First-principles data

| formula | space group | method | remark | E_form [eV/atom] | measured |
|---|---|---|---|---|---|
| Al2Co4Ir | R3m, #160 | MACE-MPA-0 (machine-learned potential) | - | -0.10 | - |
| IrMn7 | Fm-3m, #225 | optB88-vdW | - | -0.01 | - |
| CMgSn3 | Pm-3m, #221 | PET-MAD-S 1.6 (machine-learned potential) | - | 0.83 | - |
| ordered In4SbAs0.5P1.5 | Pm, #6 | PET-MAD-S 1.6 (machine-learned potential) | - | -0.09 | - |
| CIN | R3m, #160 | DFT-LDA | doubtful: it includes the strain energy of another functional's geometry | 0.45 | formation enthalpy = 169 kJ/mol (298 K) |
| corundum-type Mg4Nb2O9 | - | r2SCAN meta-GGA | - | -3.06 | formation enthalpy = -4424 kJ/mol (powder, DSC heat of reaction of MgO with Nb2O5) |
| Ba2HfSSeTe2 | Immm, #71 | r2SCAN meta-GGA | - | -1.96 | - |
| TiMo5Ir2 | P-4m2 | SevenNet-l3i5 (machine-learned potential) | - | -0.28 | - |
| ordered Mo0.25W0.75S1.75Te0.25 | P3m1, #156 | PET-OMat-S (machine-learned potential) | doubtful: it includes the strain energy of another functional's geometry | -0.70 | - |
| NiSb2V | P6_3/mmc, #194 | MACE-MPA-0 (machine-learned potential) | - | -0.03 | - |
| SSeTe4Zn6 | Cm, #8 | r²SCAN+rVV10 | doubtful: it includes the strain energy of another functional's geometry | -0.50 | - |
| AgAuPdSn | Ama2, #40 | GGA-PBEsol | - | -0.22 | - |
| F6InIr | R-3m, #166 | optB88-vdW | doubtful: it includes the strain energy of another functional's geometry | -1.81 | - |
| Pt3Se4 | R-3m, #166 | PET-OMat-S (machine-learned potential) | doubtful: it includes the strain energy of another functional's geometry | -0.34 | - |
| ordered LaYO2I1.5Br0.5 | I4mm, #107 | MACE-MPA-0+D3(BJ) (machine-learned potential) | - | -3.11 | - |
| S2Se2SnW | P-3m1, #164 | SCAN | doubtful: it includes the strain energy of another functional's geometry | -0.29 | - |
| As2SnZn | Amm2, #38 | PET-OMAD-S (machine-learned potential) | - | -0.11 | As2SnZn (I-42d): formation enthalpy = -0.152 eV/atom |
| Ag8P2Sb | C2/m, #12 | PET-OMat-S (machine-learned potential) | - | 0.11 | - |
| Cd2Pb3Te5 | R-3m, #166 | LAK | doubtful: it includes the strain energy of another functional's geometry | -0.41 | - |
| Mn2PdTi3 | P4/mmm, #123 | BEEF-vdW | doubtful: it includes the strain energy of another functional's geometry | -0.42 | - |
| CaO6Sb2 | P4/mmm, #123 | HSE06 hybrid DFT | - | -1.79 | - |
| GeTiV | I4/mmm, #139 | r2SCAN meta-GGA | - | -0.64 | - |
| AgGa2Mn | P4/mmm, #123 | MS2 | - | -0.12 | - |
| F6RaV | R-3m, #166 | LAK | doubtful: it includes the strain energy of another functional's geometry | -3.71 | - |